formula	symmetry	case	method	volume [Å³/atom]	measured
ordered Mg0.5Zn0.5S	P-4m2	-	DFT-PBEsol	20.8	-
MnTiSi2	P21	uniaxial strain ∥ [001]: +0.5%	PET-OMat-S (machine-learned potential)	13.4	-
NiCo3Ru	R3m	-	PET-OMat-S (machine-learned potential)	11.6	-
titanic chloride	P2/c	-	PBE+D3(BJ)	24.8	TiCl4 (P21/c): volume = 29.62 Å³/atom (150 K, diffraction)
ZnK4SbAs	R3m	-	PET-OMAD-S (machine-learned potential)	38.5	-
AlSc2N3	I4/mmm	(110) in-plane biaxial strain of -2.4%	PET-OMat-S+D3(BJ) (machine-learned potential)	10.0	-
ordered In0.75Al0.25Sb	Cm	Cm configuration, 38% heteroatomic pairs	DFT-PBEsol	33.0	-
B5N2P3	Imm2	-	GFN1-xTB (tight binding)	9.3	-
HgBa2GeO5	Pmm2	-	MACE-MPA-0 (machine-learned potential)	18.1	-
AgMo	Cmmm	(001) in-plane biaxial strain of +0.8%	DFT (LDA)	15.5	-
ordered Ta0.25Nb0.75N	Pmm2	-	DFT-PBEsol	10.4	-
AlB5N6	P3m1	-	PET-OMat-S+D3(BJ) (machine-learned potential)	6.6	-